- InAl3P2As2 (No. 8), Sb at the P position (Sb_P) (next to 3 Al and 1 In), substitution level 1/8: HSE06 lattice parameter a 13.40 Å, cell length b 4.048 Å, lattice parameter c 7.009 Å, average nearest-neighbor distance at the 4-coordinate dopant site 2.644 Å, relative change in volume per atom 2.194 %
- NbMoSSe3 (No. 25), As at the S position (As_S), substitution level 1/4: r2SCAN+D3(BJ) DOS near EF (about ±0.4 eV) 0.500 states/eV per atom
- Mg4ZnGa (P4/mmm), (110) surface, 6.9 Å film: PET-OMat-S (machine-learned potential) surface energy σ 0.6 J/m2
- HfTa2Se6 (No. 12): HSE06+D3(BJ) (remark: doubtful: it includes the strain energy of another functional's geometry) formation enthalpy -1.1 eV atom⁻¹
- Cs4Au2AsSb (No. 38), neutral Au antisite on the Sb site (Au_Sb), 32-site supercell: r2SCAN+SOC calculated max. energy gap near EF 0.737 eV, calculated HOMO-LUMO gap 0.737 eV
- ilmenite-type ZnSiO3, W at the Si position (W_Si), substitution level 1/8: r2SCAN+D3(BJ)-ATM substitutional energy 4.9 eV
- AgPd3Au2Sn8 (No. 6): r2SCAN Pd–neighbour distance averaged over the 8 closest atoms 2.791 Å, Ag–neighbour distance averaged over the 8 closest atoms 2.864 Å
- cinnabar-type HgSe (No. 154), Ge at the Hg position (Ge_Hg), substitution level 1/12: LDA calculated max. energy gap near EF 0.399 eV, calculated HOMO-LUMO gap 0.399 eV; vs measured: undoped HgSe (F-43m): band gap = 0.0 eV (zero-gap material)
- wurtz-stannite Cu2HgSiS4: HSE06 atomic volume 20 Å3/atom
- Sn2S3 (No. 11), 2D sheet, 1L: BEEF-vdW calculated direct gap Eg,dir 1.416 eV
- AgGaSe2 (No. 115): r2SCAN atomic volume 25 Å3/atom; vs measured: AgGaSe2 (I-42d): volume = 24.42 Å³/atom (diffraction)
- Sc2IrAl (No. 123): r2SCAN+rVV10 DOS near EF (about ±0.2 eV) 0.457 states/eV per atom, avg. Fermi velocity vF 5.038 10⁵ m/s